First-principles data

Cs3Sn2PbI9 (P-3m1) was studied in r2SCAN meta-GGA, where its ρ equals 4.479 g/cc, its average distance from each atom to its closest neighbor equals 3.377 Å, its cell length a equals 8.853 Å, its c equals 10.84 Å, its mean bond length at the Sn site for 6-fold coordination equals 3.111 Å and its mean bond length at the Pb site for 6-fold coordination equals 3.169 Å. Ir2ZnB2(101) (I4/mmm) (8.6 Å film) was studied in DFT (PBEsol), where its surface energy σ equals 2.54 J m⁻². Ni on the Li site in RbLiO (P6_3/mmc) (1 in 8) was studied in RPBE (remark: doubtful: it includes the strain energy of another functional's geometry), where its substitution energy E_sub equals 2.65 eV. HfZr2Si3N8 (P1) was studied in DFT (PBEsol), where its ρ equals 5.695 g/cc, its average distance from each atom to its closest neighbor equals 1.806 Å, its cell length a equals 5.733 Å, its lattice parameter b equals 5.750 Å, its c equals 5.755 Å and its mean bond length at the Hf site for 4-fold coordination equals 2.088 Å. Li2Mg4CoAu(11-20) (R-3m) (11.3 Å film) was studied in r2SCAN meta-GGA, where its electronic density of states near the Fermi level (within about 0.2 eV) equals 0.537 states/eV per atom. Experiment gives bulk YVO4 (I41/amd) a band gap of 3.5 eV (host of activated phosphor). Within HSE06 hybrid DFT, the (110) surface of YVO4 (I41/amd) (5.0 Å film) is found to have a theoretical band gap of 4.70 eV. Within DFT (PBEsol), neutral antisite Si on the Ge sublattice in Si2GeC (P-4m2) (32-atom cell) is found to have an average nearest-neighbor outward relaxation at the defect site of -0.039 Å and a max. displacement of host atoms of 0.039 Å. YScAlN3 (P3m1) was studied in HSE06 hybrid DFT, where its theoretical largest gap near EF equals 1.377 eV and its theoretical highest occupied to lowest unoccupied eigenvalue gap equals 1.377 eV. Experiment gives Mg0.5Zn0.5O (alloy, P63mc) a band gap of 4.5 eV (film). Within r2SCAN meta-GGA, Ga on the Mg site (site 2 of 2) in ordered Mg0.5Zn0.5O (C2/m) (1 in 6) is found to have a theoretical largest gap near EF of 2.275 eV and a theoretical highest occupied to lowest unoccupied eigenvalue gap of 0.000 eV. cubic SrCl2(110) (22.0 Å film) was studied in DFT-LDA (remark: doubtful: it includes the strain energy of another functional's geometry), where its surface energy σ equals 0.39 J m⁻². Within DFT-LDA, NaCl-type CsI(001) (15.3 Å film) is found to have a surface energy σ of 0.14 J m⁻². An isolated sheet of Bi2O2ClBr (P2_1/m) (2 layers) was studied in SevenNet-0+D3(BJ) (machine-learned potential), where its cleaving energy equals 0.38 J m⁻². When HfO2 (phase not stated) is measured, the electron affinity is 2.7 eV. Within DFT (PBEsol), monoclinic HfO2(010) (P2_1/c) (7.7 Å film) is found to have a CBM depth below vacuum of 1.76 eV. SnSiC2 (R3m) was studied in DFT (PBEsol), where its cell volume per atom equals 13.0 A^3/atom. PdSeS (P2_13) was studied in WC, where its electronic density of states near the Fermi level (within about 0.4 eV) equals 0.551 states/eV per atom. Zr2TiSiO8 (I-4m2) was studied in DFT (PBE), where its hole eff. mass (directional harmonic avg.) equals 4.285 m_e, its Hill shear modulus equals 71.43 GPa, its Hill-averaged Young's modulus equals 190.9 GPa, its single-crystal elastic constant C11 equals 335.5 GPa, its single-crystal elastic constant C12 equals 81.91 GPa and its single-crystal elastic constant C13 equals 134.7 GPa.